Formula; Space group; Method; Volume [Å³ per atom]; observed
Zn2CaP2; P-3m1, #164; revTPSS; 18.7; volume = 19.31 Å³/atom (diffraction)